Calculated properties

When GaInCu₂Te₂Se₂ (Fmm2) is calculated with SevenNet-l3i5 (machine-learned potential), the incompressibility is 53 GPa.
When Cu2Hg2Sc2TeS5 (P1) is calculated with r²SCAN+SOC, the atomic volume is 23.8 Å³/atom.
When Al₃Cu₂ (I4/mmm) is calculated with PET-MAD-S 1.6 (machine-learned potential), the atomic volume is 13.7 Å³/atom.
We ran PET-OMAD-S+D3(BJ) (machine-learned potential) on Be₄MgS₂Se₃ (R3m) and found that its E_form is -0.96 eV per atom.
We ran DFT (PBEsol) on NiSrSeO₆ (P312) (at 6 GPa) (remark: doubtful) and found that its static dielectric constant is 10.6.
When wurtzite ZnS (P63mc) (+0.75% shear strain between [0001] and [1-100]) is calculated with PET-OMat-S (machine-learned potential), the strain energy per atom is 0.103 meV atom⁻¹ and the shear stress σs is 0.222 GPa.
We ran optB88-vdW on Y2PdAg (P4/mmm) and found that its E_form is -0.64 eV per atom.
When In₂Mg₂Se₃Te₂ (P-3m1) is calculated with rev-vdW-DF2, the atomic volume is 28.6 Å³/atom.
We ran DFT-LDA on GaIn₅Se₃S₃ (P3m1) (remark: doubtful: it includes the strain energy of another functional's geometry) and found that its E_form is -0.54 eV per atom.
Experimentally, Sc3BPb (Pm-3m) has a volume of 19.75 Å³/atom (diffraction). When Sc3BPb (Pm-3m) is calculated with DFT (PBEsol), the atomic volume is 19.9 Å³/atom.
We ran rev-vdW-DF2 on CdMgO₂ (R-3m) and found that its atomic volume is 11.4 Å³/atom.
When Ti₂SiC (P4/mmm) (-1% uniaxial strain along [100]) is calculated with MS1, the atomic volume is 13.3 Å³/atom.
When TiMo₂Si₃ (Amm2) (+0.75% uniaxial strain along [010]) is calculated with hybrid DFT (HSE06), the computed Eg is 0.00 eV.
We ran hybrid DFT (HSE06) on ZnSc₂La (P4mm) and found that its atomic volume is 25.8 Å³/atom.
We ran rev-vdW-DF2 on AlNi₃ (Fm-3m) (remark: without LO-TO splitting) and found that its ω_max(Γ) is 322 cm^-1.
Measurements on unstrained Cu3AsS4 (Pmn21) find a volume of 18.46 Å³/atom (diffraction). We ran DFT (PBEsol) on Cu₃AsS₄ (P-43m) (+1.6% biaxial strain in the (001) plane) and found that its atomic volume is 18.0 Å³/atom.